tetragonal TiCo2Ni [P4/mmm], (100) biaxial strain, ε = -1.6% | PBEsol | volume: 11.0 Å³ per atom
cubic CaF2 | PBE+D3(BJ) (remark: doubtful: it includes the strain energy of another functional's geometry) | energy relative to the Pnma structure: -38.54 meV/atom
WMoO6 [P21], +1% uniaxial strain along [100] | PBE | hole mass (harmonic mean over directions): 1.860 m_e
hexagonal TaC [P6_3/mmc], at p = 10 GPa | PET-MAD-S 1.6 (machine-learned potential) | volume: 10.7 Å³ per atom [measured: TaC (Fm-3m) at ambient pressure: volume = 11.04 Å³/atom (diffraction)]
delafossite ScCuO2 [R-3m], at p = 6 GPa | r2SCANh | calculated band gap: 3.28 eV [measured: ScCuO2 (3-layer polytype, R-3m) at ambient pressure: optical gap = 3.88 eV (powder, UV-vis absorption spectra)]
orthorhombic Te2Nb2O9 [Fdd2] | PBE | calculated band gap: 2.84 eV
YCrO3 [Pnma], +2% biaxial strain in the (100) plane | PBE (remark: not the ground state) | calculated band gap: 1.18 eV
2H-ZnSe, +0.5% strain applied along the [0001] axis | PBEsol (remark: doubtful) | mean electronic relative permittivity: 7.329 | long-wavelength refractive index (mean over directions): 2.707 [measured: unstrained ZnSe (F-43m): refractive index = 2.4 (infrared); unstrained ZnSe (zinc blende, F-43m): electronic permittivity = 5.75]
B1 HfN, ε_biax = -2.4% in the (001) plane, all other strains zero | PET-OMat-S (machine-learned potential) | energy relative to the unstrained cell: 29.29 meV/atom | mean in-plane stress, positive in tension: -18.17 GPa
GaAl2PAs2 [I-4m2] | PBE | volume: 22.7 Å³ per atom
IrCuAl4 [P4/mmm] | PBEsol (remark: doubtful: it includes the strain energy of another functional's geometry) | formation energy: -0.33 eV per atom
monoclinic SnSSe [Cc] | r2SCAN | lattice constant a: 8.471 Å | lattice constant b: 8.528 Å | lattice constant c: 6.546 Å | density: 4.139 g/cm³ | mean distance to the nearest neighbour: 2.458 Å | β of the conventional cell: 128.8 °
monoclinic Ni4Al2BiSb [Pm], +1% strain applied along the [001] axis | LDA | volume: 14.5 Å³ per atom
monoclinic Ag2In2GeS6 [Cc], shear strain of +3.38% between the [010] and [001] directions | r2SCAN+rVV10 | mean electron effective mass: 0.23 electron masses
hexagonal CdS [P6_3mc], lattice parameters set to CdSe values | PBE | lowest optical phonon at the zone centre (negative if imaginary): 49.49 cm⁻¹
orthorhombic ordered Sc0.8In0.2N [Immm], +2.4% uniaxial deformation along [001], cell otherwise fixed | r2SCAN | hole mass (harmonic mean over directions): 0.466 m_e | energy relative to the unstrained cell: 7.751 meV/atom | uniaxial stress, positive in tension: 9.072 GPa
rock-salt AlP [Fm-3m] | r2SCAN (remark: without LO-TO splitting) | highest zone-center phonon frequency: 224 cm⁻¹ [measured: AlP (zincblende, F-43m): zone-centre TO phonon = 54.5 meV, or 440 cm⁻¹]
Ca3MnO4 [C2/m], -0.5% biaxial strain in the (010) plane | PET-OMat-S+D3(BJ) (machine-learned potential) | volume: 13.0 Å³ per atom
wurtzite Si0.5Ge0.5 [P6_3mc] | Tersoff (force field) | volume: 21.3 Å³ per atom
TiVO4 [Cmmm], -2.4% biaxial strain in the (100) plane, other dimensions held | PBE+U | density of states within about 0.2 eV of the Fermi level: 0.358 states/eV per atom | spin polarisation near the Fermi level: 100 % | largest spin moment on one atom: 1.039 μB
cubic LiAu3 [Pm-3m] | SevenNet-l3i5 (machine-learned potential) | longitudinal speed of sound in a polycrystal: 2.915 km/s | transverse speed of sound in a polycrystal: 1.163 km/s | elastic Debye temperature: 152.8 K
B2 CoAl, at p = 6 GPa | PBEsol | lattice constant a: 2.794 Å | density: 6.543 g/cm³ | mean distance to the nearest neighbour: 2.419 Å | mean distance from the Al site to its 8 nearest neighbours: 2.419 Å [measured: CoAl (Pm-3m) at ambient pressure: a = 2.86 Å; CoAl (B2, Pm-3m) at ambient pressure: density = 6.14 g/cm³ (from lattice parameters)]
LaLuGeI2, 2D form, biaxial in-plane strain ε = +1.2% | PBE | mean electron effective mass: 0.23 electron masses
ordered Hf0.5Zr0.5NBr, 2D form, in-plane uniaxial ε = +6%, ⊥ shortest lattice translation, other dimensions kept constant | PBEsol | calculated band gap: 1.75 eV